Calculated properties

Compound  Symmetry  System  lab value  Method  V/N [Å³/atom]
VSnS4  No. 65  pressurized to 1 GPa  -  PBEsol  20.0
laurite (ruthenium disulfide)  -  pressurized to 9 GPa  RuS2 (Pa-3) at ambient pressure: volume 14.72 Å³/atom (diffraction)  PBEsol  13.9